rock-salt BaSe (space group Fm-3m) by MACE-MPA-0+D3(BJ) (machine-learned potential) → average volume per atom 35.9 Å³ per atom; vs lab value: volume 35.94 Å³/atom (diffraction)